Simulation summary

Q: What does r2SCAN+D3(BJ) give for rock-salt BaS?
A: The volume is 32.9 Å³/atom.
As measured, BaS (Fm-3m) has a volume of 32.58 Å³/atom (diffraction).

Task: estimate the PBEsol result for K2MnCoF6 [P4/mmm] (+0.8% uniaxial strain along [100]) (remark: not the ground state).
Answer: magnetic moment 0.77 μB/atom

Task: estimate the PBEsol result for ferroelectric LiTaO3 ((0001)-plane biaxial strain: +2.4%, cell clamped out of plane).
Answer: mean distance to the nearest neighbour 1.966 Å, shortest distance from Li to its first shell of neighbours 2.143 Å and longest distance from Li to its first shell of neighbours 2.298 Å

Q: What does r2SCAN give for ReMoS2Se2 [Pm]?
A: The density of states within about 0.4 eV of the Fermi level is 0.375 states/eV per atom.

Q: What does PBE+rVV10L give for InGaAs2 [Amm2] (remark: doubtful: it includes the strain energy of another functional's geometry)?
A: The formation energy is -0.24 eV/atom.

Q: What does PBE give for LaYSc2O6 [Pm, no. 6] (remark: doubtful)?
A: The hole mass (harmonic mean over directions) is 2.351 m_e.

Q: What does SCAN give for Ba2TiSnO6 [P4/mmm, no. 123] (-1% (110) biaxial strain)?
A: The electron effective mass is 0.39 m_e.

Task: estimate the PBE result for CuO2 [Fd-3m] (-2% biaxial strain in the (001) plane).
Answer: density of states within about 0.4 eV of the Fermi level 0.685 states/eV per atom, spin polarisation near the Fermi level 47.25 %, largest spin moment on one atom 0.304 μB, energy relative to the unstrained cell -2.089 meV/atom and mean in-plane stress, positive in tension 0.150 GPa

Q: What does PBEsol give for TeGeO4 [Cmmm, no. 65]?
A: The lattice constant a is 6.761 Å, the lattice constant b is 6.812 Å, the lattice constant c is 3.105 Å, the density is 6.136 g/cm³ and the mean distance to the nearest neighbour is 1.959 Å.

Q: What does r2SCAN give for Ru3PtTiSi5 [P4mm]?
A: The volume is 13.2 Å³/atom.

Q: What does PBEsol give for TaSTe [F-43m, no. 216]?
A: The volume is 23.7 Å³/atom.

Task: estimate the PET-MAD-S 1.6 (machine-learned potential) result for Tl3VSe4 [I-43m, no. 217] (-4.5% (001) biaxial strain).
Answer: volume 28.3 Å³/atom

Task: estimate the MACE-MPA-0 (machine-learned potential) result for Mn2Fe3Co3 [Pmm2] (+3.6% uniaxial strain along [100]).
Answer: energy relative to the unstrained cell -4.569 meV/atom and uniaxial stress, positive in tension -3.387 GPa

Q: What does PBE give for ordered ZnSe0.75Te0.25 [Cm, no. 8]?
A: The formation energy is -0.66 eV/atom.

Q: What does PBE give for ferroelectric LiNbO3 (+2.4% [0001] uniaxial strain)?
A: The calculated smallest direct gap is 3.557 eV.
Experimentally, unstrained LiNbO3 (R3c) has a smallest direct gap of 3.9 eV (single crystal, 298 K, direct transition).

Task: estimate the LDA result for Zr2CN [C2/m, no. 12] (-2.4% [010] uniaxial strain).
Answer: longest distance from C to its first shell of neighbours 2.335 Å and mean transverse strain 0.557 %